| compound | symmetry | case | method | volume [A^3/atom] | measured |
|---|---|---|---|---|---|
| triclinic CrTaOCl<sub>5</sub> | P1 | - | r²SCAN+U | 22.4 | - |
| monoclinic CuHg<sub>2</sub>AsSe<sub>4</sub> | Cm | - | r²SCAN+rVV10 | 25.3 | - |
| triclinic (SBrF<sub>2</sub>)(BF<sub>4</sub>) | P1 | - | r²SCAN+D4 | 16.6 | - |
| hexagonal LaPt<sub>3</sub> | P6<sub>3</sub>/mmc | - | DFT (r2SCAN) | 19.1 | LaPt3 (Pm-3m): volume 16.91 Å³/atom (diffraction) |
| rhombohedral ZrTa<sub>4</sub>W<sub>3</sub>C<sub>8</sub> | R-3m | - | DFT (r2SCAN) | 11.0 | - |
| PbCuO2 | Imma | - | hybrid DFT (HSE06) | 14.3 | - |
| K2NiIrO6 | C2/c | - | r²SCAN+U | 14.4 | - |
| monoclinic titanium(II) oxide | C2/m | no spin | r²SCAN+U | 10.8 | TiO (C2/m): volume 10.80 Å³/atom (diffraction) |
| orthorhombic WOsIr | Pnma | - | DFT-PBE | 14.9 | - |
| Ru2Ir2Zn | P-3m1 | - | DFT (r2SCAN) | 13.8 | - |
| orthorhombic VOBr<sub>2</sub> (vanadium(IV) oxybromide) | Immm | - | r²SCAN+rVV10 | 20.7 | - |
| hexagonal Pd<sub>2</sub>Sn | P-62m | - | DFT-PBE | 17.5 | - |
| cubic Cs<sub>2</sub>AgMnCl<sub>6</sub> | Fm-3m | - | r²SCAN+U+rVV10 | 26.3 | - |
| monoclinic Sr<sub>2</sub>NbMoO<sub>6</sub> | C2 | - | DFT (r2SCAN) | 13.0 | - |
| cubic Cs<sub>2</sub>SeBr<sub>6</sub> (cesium hexabromoselenate(IV)) | Fm-3m | - | r²SCAN+rVV10 | 33.8 | - |
| Ba4TiReO8 | Cmmm | - | DFT (r2SCAN) | 15.4 | - |
| hexagonal Ar<sub>4</sub>CsKTe | P-6m2 | - | DFT (r2SCAN) | 40.7 | - |
| monoclinic MgI<sub>2</sub>O<sub>8</sub> | C2/c | - | DFT (r2SCAN) | 12.4 | - |
| hexagonal TaWC<sub>2</sub> | P6<sub>3</sub>mc | - | DFT (r2SCAN) | 10.8 | - |
| Ta3Pt | Pm-3n | - | DFT-PBE | 17.5 | - |
| orthorhombic Na<sub>3</sub>AgCu<sub>2</sub>O<sub>6</sub> | Pmmm | - | r²SCAN+rVV10 | 11.7 | - |
| triclinic P<sub>14</sub>Se<sub>6</sub> | P1 | - | r²SCAN+D4 | 25.2 | - |
| Pd3Pt2Sb2 | Ibam | - | DFT (r2SCAN) | 17.2 | - |
| RbGd2F7 | C2/c | - | DFT-PBE | 16.9 | - |